* rhombohedral B6P [No. 166], (10-11) facet: r2SCAN ionisation energy 6.1 eV
* trigonal AgScTe2O6 [No. 164], (10-12) facet: r2SCAN ionisation energy 5.8 eV
* cubic ScKCs2F6 [No. 225], (110) facet: r2SCAN ionisation energy 7.7 eV
* tetragonal Ag2CaF8 [No. 124], (112) facet: r2SCAN ionisation energy 9.2 eV
* monoclinic ZrO2, (11-1) facet: r2SCAN ionisation energy 6.8 eV
* Na2Mg3Pb2 [Ibam], (110) surface: r2SCAN ionisation energy 3.2 eV
* tetragonal BeAg2SiO4 [No. 82], (100) facet: r2SCAN ionisation energy 5.8 eV
* crocoite (CrPbO4), (101) facet, spin-paired calculation: r²SCAN+rVV10 ionisation energy 6.8 eV
* triclinic BaC3P3O9NH10 [No. 2], (110) facet: r2SCAN ionisation energy 6.6 eV
* monoclinic Cr8InCd3AsS15 [No. 6], (010) facet: r2SCAN ionisation energy 5.3 eV
* monoclinic SnInNaO4 [No. 14], (001) facet: r2SCAN ionisation energy 4.6 eV
* NbO(PO4) [P-1], (001) surface: r2SCAN ionisation energy 9.1 eV
* InAgCs2Cl6 double perovskite [No. 225], (111) facet: r2SCAN ionisation energy 6.1 eV
* hexagonal Be4SiP4 [No. 186], (10-10) facet: r2SCAN ionisation energy 5.3 eV
* 2H-MoS2, (0001) facet: r²SCAN+rVV10 ionisation energy 5.7 eV [observed: MoS2 (2H monolayer, P63/mmc): ionisation energy 6.02 eV (monolayer, UPS)]
* ZnV4S8 [F-43m], (100) surface: r2SCAN ionisation energy 5.9 eV
* tetragonal ordered Mg0.5Hg0.5Se [No. 122], (110) facet: r²SCAN+rVV10 ionisation energy 6.1 eV
* rhombohedral Sn2SrSb2 [No. 166], (0001) facet: r²SCAN+rVV10 ionisation energy 3.8 eV
* orthorhombic FeCsO2 [No. 62], (101) facet: r²SCAN+U ionisation energy 3.0 eV
* Hg7BeSe8 [F-43m], (100) surface: r²SCAN+rVV10 ionisation energy 5.6 eV
* rhombohedral Ni4HgO5 [No. 166], (01-18) facet: r²SCAN+U ionisation energy 5.1 eV
* orthorhombic Zn2NCl [No. 33], (100) facet: r2SCAN ionisation energy 5.8 eV
* rhombohedral Mn2O3 [No. 148], (0001) facet: r²SCAN+U ionisation energy 4.5 eV
* monoclinic BNO4 [No. 14], (100) facet: r²SCAN+rVV10 ionisation energy 7.6 eV